Within Boltzmann equation in r2SCAN+rVV10, ordered Cd0.8Zn0.2Se (R3m) is found to have a share of the lattice thermal conductivity that is tunnelling between modes at 300 K by the Boltzmann equation in r2SCAN of 3.00 %, a ratio of the best direction's lattice thermal conductivity to the worst's at 300 K by the Boltzmann equation in r2SCAN of 1.11, a lattice thermal conductivity in its worst direction at 300 K by the Boltzmann equation in r2SCAN of 3.70 W/(m K), a mean width of the phonons, as a share of their frequency, at 300 K by the Boltzmann equation in r2SCAN of 2.30 % and a mean lattice thermal conductivity in r2SCAN with dispersion forces at 300 K of 4 W/(m K).
Within Boltzmann equation in r2SCAN+rVV10, CdYCsSe3 (Cmcm) is found to have a share of the lattice thermal conductivity that is tunnelling between modes at 300 K by the Boltzmann equation in r2SCAN of 7.09 %, a ratio of the lattice thermal conductivity in r2SCAN with dispersion forces at 300 K in the best direction to that in the worst of 3.04, a lattice thermal conductivity in r2SCAN with dispersion forces at 300 K in the worst direction of 0.69 W/(m K), a mean width of the phonons, as a share of their frequency, in r2SCAN with dispersion forces at 300 K of 2.0 % and a mean lattice thermal conductivity at 300 K by the Boltzmann equation in r2SCAN of 1.41 W/(m K).
ordered Mg0.5Hg0.5Se (Pmn21) was studied in Boltzmann equation in r2SCAN, where its share of the lattice thermal conductivity that is tunnelling between modes at 300 K by the Boltzmann equation in r2SCAN equals 12.00 %, its ratio of the best direction's lattice thermal conductivity to the worst's at 300 K by the Boltzmann equation in r2SCAN equals 2.35, its lattice thermal conductivity in its worst direction at 300 K by the Boltzmann equation in r2SCAN equals 0.50 W/(m K), its mean width of the phonons, as a share of their frequency, at 300 K by the Boltzmann equation in r2SCAN equals 5.20 % and its mean lattice thermal conductivity in r2SCAN at 300 K equals 0.80 W/(m K).
Zn2WO7Se (P21) was studied in Boltzmann equation in r2SCAN, where its share of the lattice thermal conductivity that is tunnelling between modes at 300 K by the Boltzmann equation in r2SCAN equals 32.03 %, its ratio of the lattice thermal conductivity in r2SCAN at 300 K in the best direction to that in the worst equals 1.33, its lattice thermal conductivity in r2SCAN at 300 K in the worst direction equals 1.01 W/(m K), its mean width of the phonons, as a share of their frequency, in r2SCAN at 300 K equals 5.1 % and its mean lattice thermal conductivity at 300 K by the Boltzmann equation in r2SCAN equals 1.13 W/(m K).
BiYO3 (R3c) was studied in Boltzmann equation in r2SCAN, where its share of the lattice thermal conductivity that is tunnelling between modes at 300 K by the Boltzmann equation in r2SCAN equals 11.00 %, its ratio of the best direction's lattice thermal conductivity to the worst's at 300 K by the Boltzmann equation in r2SCAN equals 1.02, its lattice thermal conductivity in r2SCAN at 300 K in the worst direction equals 3.36 W/(m K), its mean width of the phonons, as a share of their frequency, at 300 K by the Boltzmann equation in r2SCAN equals 4.10 % and its mean lattice thermal conductivity at 300 K by the Boltzmann equation in r2SCAN equals 3.39 W/(m K).
ordered Mg0.5Zn0.5S (P-4m2) was studied in Boltzmann equation in r2SCAN, where its share of the lattice thermal conductivity that is tunnelling between modes at 300 K by the Boltzmann equation in r2SCAN equals 0.53 %, its ratio of the best direction's lattice thermal conductivity to the worst's at 300 K by the Boltzmann equation in r2SCAN equals 1.26, its lattice thermal conductivity in its worst direction at 300 K by the Boltzmann equation in r2SCAN equals 15.03 W/(m K), its mean width of the phonons, as a share of their frequency, at 300 K by the Boltzmann equation in r2SCAN equals 0.96 % and its mean lattice thermal conductivity in r2SCAN at 300 K equals 17.61 W/(m K).
Within Boltzmann equation in r2SCAN, LiNbO3-type ZnTiO3 (R3c) is found to have a share of the lattice thermal conductivity that is tunnelling between modes at 300 K by the Boltzmann equation in r2SCAN of 11.00 %, a ratio of the best direction's lattice thermal conductivity to the worst's at 300 K by the Boltzmann equation in r2SCAN of 1.10, a lattice thermal conductivity in its worst direction at 300 K by the Boltzmann equation in r2SCAN of 5.14 W/(m K), a mean width of the phonons, as a share of their frequency, at 300 K by the Boltzmann equation in r2SCAN of 3.40 % and a mean lattice thermal conductivity in r2SCAN at 300 K of 5.32 W/(m K).
InLa2Te (Cmcm) was studied in Boltzmann equation in r2SCAN, where its share of the lattice thermal conductivity that is tunnelling between modes at 300 K by the Boltzmann equation in r2SCAN equals 2.26 % and its mean width of the phonons, as a share of their frequency, at 300 K by the Boltzmann equation in r2SCAN equals 0.89 %.
Within Boltzmann equation in r2SCAN, Cr3AlMg2S8 (R-3m) is found to have a share of the lattice thermal conductivity that is tunnelling between modes at 300 K by the Boltzmann equation in r2SCAN of 1.62 % and a mean width of the phonons, as a share of their frequency, at 300 K by the Boltzmann equation in r2SCAN of 0.57 %.
Within Boltzmann equation in r2SCAN+rVV10, Ge3As2P (C2/m) (remark: relaxed again to an a axis 8% shorter than its try's) is found to have a share of the lattice thermal conductivity that is tunnelling between modes at 300 K by the Boltzmann equation in r2SCAN of 0.36 %, a ratio of the best direction's lattice thermal conductivity to the worst's at 300 K by the Boltzmann equation in r2SCAN of 14.24, a lattice thermal conductivity in its worst direction at 300 K by the Boltzmann equation in r2SCAN of 2.38 W/(m K) and a mean width of the phonons, as a share of their frequency, at 300 K by the Boltzmann equation in r2SCAN of 0.39 %.
zinc blende MgTe was studied in Boltzmann equation in r2SCAN+rVV10, where its share of the lattice thermal conductivity that is tunnelling between modes at 300 K by the Boltzmann equation in r2SCAN equals 0.73 %, its ratio of the best direction's lattice thermal conductivity to the worst's at 300 K by the Boltzmann equation in r2SCAN equals 1.00, its lattice thermal conductivity in its worst direction at 300 K by the Boltzmann equation in r2SCAN equals 15.26 W/(m K), its mean width of the phonons, as a share of their frequency, at 300 K by the Boltzmann equation in r2SCAN equals 0.83 %, its mean lattice thermal conductivity at 300 K by the Boltzmann equation in r2SCAN equals 15.26 W/(m K) and its mean lattice thermal conductivity in r2SCAN with dispersion forces at 300 K in grains of 20 nm equals 2.94 W/(m K).
ordered Mg0.25Zn0.75S (P-43m) was studied in Boltzmann equation in r2SCAN+rVV10, where its share of the lattice thermal conductivity that is tunnelling between modes at 300 K by the Boltzmann equation in r2SCAN equals 1.13 %, its ratio of the best direction's lattice thermal conductivity to the worst's at 300 K by the Boltzmann equation in r2SCAN equals 1.00, its lattice thermal conductivity in its worst direction at 300 K by the Boltzmann equation in r2SCAN equals 20.81 W/(m K), its mean width of the phonons, as a share of their frequency, at 300 K by the Boltzmann equation in r2SCAN equals 1.41 % and its mean lattice thermal conductivity in r2SCAN with dispersion forces at 300 K equals 20.81 W/(m K).
chalcopyrite MgGeAs2 was studied in Boltzmann equation in r2SCAN, where its share of the lattice thermal conductivity that is tunnelling between modes at 300 K by the Boltzmann equation in r2SCAN equals 0.97 %, its ratio of the best direction's lattice thermal conductivity to the worst's at 300 K by the Boltzmann equation in r2SCAN equals 1.12, its lattice thermal conductivity in its worst direction at 300 K by the Boltzmann equation in r2SCAN equals 15.24 W/(m K), its mean width of the phonons, as a share of their frequency, at 300 K by the Boltzmann equation in r2SCAN equals 0.60 % and its mean lattice thermal conductivity in r2SCAN at 300 K equals 15.9 W/(m K).
Within Boltzmann equation in r2SCAN+rVV10, In2Mg2SeS4 (P-3m1) is found to have a share of the lattice thermal conductivity that is tunnelling between modes at 300 K by the Boltzmann equation in r2SCAN of 2.47 %, a ratio of the lattice thermal conductivity in r2SCAN with dispersion forces at 300 K in the best direction to that in the worst of 5.67, a lattice thermal conductivity in its worst direction at 300 K by the Boltzmann equation in r2SCAN of 1.59 W/(m K), a mean width of the phonons, as a share of their frequency, in r2SCAN with dispersion forces at 300 K of 2.3 % and a mean lattice thermal conductivity at 300 K by the Boltzmann equation in r2SCAN of 6.55 W/(m K).
CaYO4B (Pnma) was studied in Boltzmann equation in r2SCAN, where its share of the lattice thermal conductivity that is tunnelling between modes at 300 K by the Boltzmann equation in r2SCAN equals 8.01 %, its ratio of the best direction's lattice thermal conductivity to the worst's at 300 K by the Boltzmann equation in r2SCAN equals 1.92, its lattice thermal conductivity in its worst direction at 300 K by the Boltzmann equation in r2SCAN equals 3.86 W/(m K), its mean width of the phonons, as a share of their frequency, at 300 K by the Boltzmann equation in r2SCAN equals 1.59 % and its mean lattice thermal conductivity at 300 K by the Boltzmann equation in r2SCAN equals 5.17 W/(m K).
Within Boltzmann equation in r2SCAN, CdK2O2 (Pbcn) is found to have a share of the lattice thermal conductivity that is tunnelling between modes at 300 K by the Boltzmann equation in r2SCAN of 16.00 %, a ratio of the best direction's lattice thermal conductivity to the worst's at 300 K by the Boltzmann equation in r2SCAN of 1.76, a lattice thermal conductivity in its worst direction at 300 K by the Boltzmann equation in r2SCAN of 1.37 W/(m K), a mean width of the phonons, as a share of their frequency, at 300 K by the Boltzmann equation in r2SCAN of 5.60 %, a mean lattice thermal conductivity at 300 K by the Boltzmann equation in r2SCAN of 1.85 W/(m K) and a mean lattice thermal conductivity in r2SCAN at 300 K in grains of 20 nm of 1.05 W/(m K).
α-Ga2O3 (R-3c) was studied in Boltzmann equation in r2SCAN, where its share of the lattice thermal conductivity that is tunnelling between modes at 300 K by the Boltzmann equation in r2SCAN equals 3.51 %, its ratio of the best direction's lattice thermal conductivity to the worst's at 300 K by the Boltzmann equation in r2SCAN equals 1.19, its lattice thermal conductivity in its worst direction at 300 K by the Boltzmann equation in r2SCAN equals 14.19 W/(m K), its mean width of the phonons, as a share of their frequency, at 300 K by the Boltzmann equation in r2SCAN equals 1.97 % and its mean lattice thermal conductivity in r2SCAN at 300 K equals 15.1 W/(m K). Experimentally, Ga2O3 (β, C2/m) has a thermal conductivity of 21 W/(m K).
Within Boltzmann equation in r2SCAN+rVV10, InGd3O6 (R-3) is found to have a share of the lattice thermal conductivity that is tunnelling between modes at 300 K by the Boltzmann equation in r2SCAN of 3.75 % and a mean width of the phonons, as a share of their frequency, at 300 K by the Boltzmann equation in r2SCAN of 1.59 %.
Within Boltzmann equation in r2SCAN, ZrCd2O4 (P4322) is found to have a share of the lattice thermal conductivity that is tunnelling between modes at 300 K by the Boltzmann equation in r2SCAN of 8.48 %, a ratio of the best direction's lattice thermal conductivity to the worst's at 300 K by the Boltzmann equation in r2SCAN of 1.09, a lattice thermal conductivity in its worst direction at 300 K by the Boltzmann equation in r2SCAN of 5.13 W/(m K), a mean width of the phonons, as a share of their frequency, at 300 K by the Boltzmann equation in r2SCAN of 3.14 % and a mean lattice thermal conductivity in r2SCAN at 300 K of 5.27 W/(m K).
ordered CdTe0.2S0.8 (I-4m2) was studied in Boltzmann equation in r2SCAN+rVV10, where its share of the lattice thermal conductivity that is tunnelling between modes at 300 K by the Boltzmann equation in r2SCAN equals 3.10 %, its ratio of the lattice thermal conductivity in r2SCAN with dispersion forces at 300 K in the best direction to that in the worst equals 1.62, its lattice thermal conductivity in r2SCAN with dispersion forces at 300 K in the worst direction equals 2.46 W/(m K), its mean width of the phonons, as a share of their frequency, in r2SCAN with dispersion forces at 300 K equals 1.5 % and its mean lattice thermal conductivity at 300 K by the Boltzmann equation in r2SCAN equals 3.48 W/(m K).
Cd2CaO3 (Cmcm) was studied in Boltzmann equation in r2SCAN, where its share of the lattice thermal conductivity that is tunnelling between modes at 300 K by the Boltzmann equation in r2SCAN equals 1.91 %, its ratio of the best direction's lattice thermal conductivity to the worst's at 300 K by the Boltzmann equation in r2SCAN equals 2.38, its lattice thermal conductivity in its worst direction at 300 K by the Boltzmann equation in r2SCAN equals 7.92 W/(m K), its mean width of the phonons, as a share of their frequency, at 300 K by the Boltzmann equation in r2SCAN equals 2.69 % and its mean lattice thermal conductivity in r2SCAN at 300 K equals 11.6 W/(m K).
SrGeTeO6 (P312) was studied in Boltzmann equation in r2SCAN, where its share of the lattice thermal conductivity that is tunnelling between modes at 300 K by the Boltzmann equation in r2SCAN equals 2.01 %, its ratio of the best direction's lattice thermal conductivity to the worst's at 300 K by the Boltzmann equation in r2SCAN equals 2.16, its lattice thermal conductivity in its worst direction at 300 K by the Boltzmann equation in r2SCAN equals 5.72 W/(m K), its mean width of the phonons, as a share of their frequency, at 300 K by the Boltzmann equation in r2SCAN equals 1.07 % and its mean lattice thermal conductivity in r2SCAN at 300 K equals 10.1 W/(m K).
Within Boltzmann equation in r2SCAN+rVV10, Zn4CsP3 (P4/mmm) is found to have a share of the lattice thermal conductivity that is tunnelling between modes at 300 K by the Boltzmann equation in r2SCAN of 5.90 %, a ratio of the best direction's lattice thermal conductivity to the worst's at 300 K by the Boltzmann equation in r2SCAN of 2.32, a lattice thermal conductivity in its worst direction at 300 K by the Boltzmann equation in r2SCAN of 1.29 W/(m K), a mean width of the phonons, as a share of their frequency, at 300 K by the Boltzmann equation in r2SCAN of 4.63 % and a mean lattice thermal conductivity at 300 K by the Boltzmann equation in r2SCAN of 2.44 W/(m K).
Lu2CaO4 (Pnma) was studied in Boltzmann equation in r2SCAN, where its share of the lattice thermal conductivity that is tunnelling between modes at 300 K by the Boltzmann equation in r2SCAN equals 14.79 %, its ratio of the best direction's lattice thermal conductivity to the worst's at 300 K by the Boltzmann equation in r2SCAN equals 2.56, its lattice thermal conductivity in its worst direction at 300 K by the Boltzmann equation in r2SCAN equals 2.02 W/(m K), its mean width of the phonons, as a share of their frequency, at 300 K by the Boltzmann equation in r2SCAN equals 3.85 %, its mean lattice thermal conductivity at 300 K by the Boltzmann equation in r2SCAN equals 3.08 W/(m K) and its mean lattice thermal conductivity in r2SCAN at 300 K in grains of 20 nm equals 1.88 W/(m K).
Within Boltzmann equation in r2SCAN+rVV10, SnInAgSe4 (I-4) is found to have a share of the lattice thermal conductivity that is tunnelling between modes at 300 K by the Boltzmann equation in r2SCAN of 3.42 %, a ratio of the best direction's lattice thermal conductivity to the worst's at 300 K by the Boltzmann equation in r2SCAN of 1.36, a lattice thermal conductivity in its worst direction at 300 K by the Boltzmann equation in r2SCAN of 1.59 W/(m K), a mean width of the phonons, as a share of their frequency, at 300 K by the Boltzmann equation in r2SCAN of 2.19 %, a mean lattice thermal conductivity at 300 K by the Boltzmann equation in r2SCAN of 1.78 W/(m K) and a mean lattice thermal conductivity in r2SCAN with dispersion forces at 300 K in grains of 20 nm of 0.644 W/(m K). As measured, SnInAgSe4 (alloy, I-42d) has a thermal conductivity of 0.47 W/(m K) (295 K).
Within Boltzmann equation in r2SCAN+rVV10, InSbS3 (P21/m) is found to have a share of the lattice thermal conductivity that is tunnelling between modes at 300 K by the Boltzmann equation in r2SCAN of 28.58 %, a ratio of the best direction's lattice thermal conductivity to the worst's at 300 K by the Boltzmann equation in r2SCAN of 2.08, a lattice thermal conductivity in its worst direction at 300 K by the Boltzmann equation in r2SCAN of 0.80 W/(m K), a mean width of the phonons, as a share of their frequency, at 300 K by the Boltzmann equation in r2SCAN of 7.15 % and a mean lattice thermal conductivity at 300 K by the Boltzmann equation in r2SCAN of 1.29 W/(m K).
Ba2W3O10 (C2/m) was studied in Boltzmann equation in r2SCAN, where its share of the lattice thermal conductivity that is tunnelling between modes at 300 K by the Boltzmann equation in r2SCAN equals 22.15 % and its mean width of the phonons, as a share of their frequency, at 300 K by the Boltzmann equation in r2SCAN equals 2.83 %.
Zn3Rb2S4 (Ibam) was studied in Boltzmann equation in r2SCAN, where its share of the lattice thermal conductivity that is tunnelling between modes at 300 K by the Boltzmann equation in r2SCAN equals 12.83 %, its ratio of the best direction's lattice thermal conductivity to the worst's at 300 K by the Boltzmann equation in r2SCAN equals 1.70, its lattice thermal conductivity in its worst direction at 300 K by the Boltzmann equation in r2SCAN equals 1.06 W/(m K), its mean width of the phonons, as a share of their frequency, at 300 K by the Boltzmann equation in r2SCAN equals 3.21 %, its mean lattice thermal conductivity at 300 K by the Boltzmann equation in r2SCAN equals 1.47 W/(m K) and its mean lattice thermal conductivity in r2SCAN at 300 K in grains of 20 nm equals 0.883 W/(m K).
Within Boltzmann equation in r2SCAN, monoclinic Sr2SiO4 is found to have a share of the lattice thermal conductivity that is tunnelling between modes at 300 K by the Boltzmann equation in r2SCAN of 23.59 %, a ratio of the lattice thermal conductivity in r2SCAN at 300 K in the best direction to that in the worst of 1.57, a lattice thermal conductivity in r2SCAN at 300 K in the worst direction of 1.50 W/(m K), a mean width of the phonons, as a share of their frequency, in r2SCAN at 300 K of 3.3 % and a mean lattice thermal conductivity at 300 K by the Boltzmann equation in r2SCAN of 1.83 W/(m K).
Within Boltzmann equation in r2SCAN, Ba3Sb2P (P-62m) is found to have a share of the lattice thermal conductivity that is tunnelling between modes at 300 K by the Boltzmann equation in r2SCAN of 6.53 %, a ratio of the best direction's lattice thermal conductivity to the worst's at 300 K by the Boltzmann equation in r2SCAN of 1.24, a lattice thermal conductivity in its worst direction at 300 K by the Boltzmann equation in r2SCAN of 1.62 W/(m K), a mean width of the phonons, as a share of their frequency, at 300 K by the Boltzmann equation in r2SCAN of 2.79 % and a mean lattice thermal conductivity at 300 K by the Boltzmann equation in r2SCAN of 1.75 W/(m K).
PtCaTeO6 (P312) was studied in Boltzmann equation in r2SCAN, where its share of the lattice thermal conductivity that is tunnelling between modes at 300 K by the Boltzmann equation in r2SCAN equals 1.08 %, its ratio of the best direction's lattice thermal conductivity to the worst's at 300 K by the Boltzmann equation in r2SCAN equals 3.50, its lattice thermal conductivity in its worst direction at 300 K by the Boltzmann equation in r2SCAN equals 5.54 W/(m K), its mean width of the phonons, as a share of their frequency, at 300 K by the Boltzmann equation in r2SCAN equals 0.68 % and its mean lattice thermal conductivity in r2SCAN at 300 K equals 14.8 W/(m K).
Ga2Ru (Fddd) was studied in Boltzmann equation in r2SCAN, where its share of the lattice thermal conductivity that is tunnelling between modes at 300 K by the Boltzmann equation in r2SCAN equals 3.44 %, its ratio of the best direction's lattice thermal conductivity to the worst's at 300 K by the Boltzmann equation in r2SCAN equals 1.74, its lattice thermal conductivity in its worst direction at 300 K by the Boltzmann equation in r2SCAN equals 5.96 W/(m K), its mean width of the phonons, as a share of their frequency, at 300 K by the Boltzmann equation in r2SCAN equals 1.14 % and its mean lattice thermal conductivity in r2SCAN at 300 K equals 7.54 W/(m K). In experiments on it, the thermal conductivity is 7 W/(m K) (polycrystal, 95% dense, 295 K, laser flash).